Simulation summary

Mg₂InB₂ (P6₃/mmc, #194) by r2SCAN meta-GGA -> bulk modulus 90 GPa
BiGa₂Ge₄SbTe₁₂ (P1, #1) by r2SCAN+rVV10 -> bulk modulus 27 GPa
MgPtO₃ (C2/m, #12) by r2SCAN meta-GGA -> bulk modulus 108 GPa
Sr₂Sn₂V₄WMoO₂₂ (P1, #1) by r2SCAN meta-GGA -> bulk modulus 59 GPa
rock salt GaTe by r2SCAN+rVV10 -> bulk modulus 57 GPa; vs expt.: GaTe (C2/m): bulk modulus 36.1 GPa (high-pressure diffraction)
InGa₁₀N₁₁ (Imm2, #44) by r2SCAN meta-GGA -> bulk modulus 190 GPa
ordered In₀.₇₅Ga₀.₂₅S (Pm, #6) by r2SCAN+rVV10 -> bulk modulus 35 GPa
Hg₂SiSe₄ (P4̄2m, #111) by r2SCAN meta-GGA -> bulk modulus 36 GPa
Gd₂CdO₄ (Fd3̄m, #227) by r2SCAN meta-GGA -> bulk modulus 120 GPa
ordered Mg₀.₇₅Hg₀.₂₅Te (P4̄m2, #115) by r2SCAN+rVV10 -> bulk modulus 40 GPa
LiSi₁₁B₆ (P1̄, #2) by r2SCAN meta-GGA -> bulk modulus 93 GPa
Sr2PbTiO6 (P21/c) by r2SCAN meta-GGA -> bulk modulus 154 GPa
MnPdPt2O6 (Cmmm) by r2SCAN+U -> bulk modulus 212 GPa
SrSi₂ (P3̄m1, #164) by r2SCAN+rVV10 -> bulk modulus 62 GPa; vs expt.: SrSi2 (SrSi2 type, P4332): bulk modulus 50.3 GPa
ZnSb2 (P21/c) by r2SCAN+rVV10 -> bulk modulus 47 GPa
ReOs₆Ir (Pmm2, #25) by r2SCAN meta-GGA -> bulk modulus 422 GPa
Ba₂BiGaO₆ (Fm3̄m, #225) by r2SCAN meta-GGA -> bulk modulus 137 GPa
NaNbO₂ (P6₃/mmc, #194) by r2SCAN+rVV10 -> bulk modulus 167 GPa
TlInS2 (P63/mmc) by r2SCAN meta-GGA -> bulk modulus 54 GPa
Ca₅Sm₂Rh (R3̄m, #166) by DFT (PBEsol) -> bulk modulus 20 GPa
BaLa₂MnO₅ (I4/mcm, #140) by r2SCAN+U -> bulk modulus 111 GPa
ScZrCu₂ (Fm3̄m, #225) by r2SCAN meta-GGA -> bulk modulus 111 GPa
Hg2SbOF6 (Fd-3m) by r2SCAN+rVV10 -> bulk modulus 64 GPa
Ga4Bi3Sb (I-42m) by r2SCAN meta-GGA -> bulk modulus 45 GPa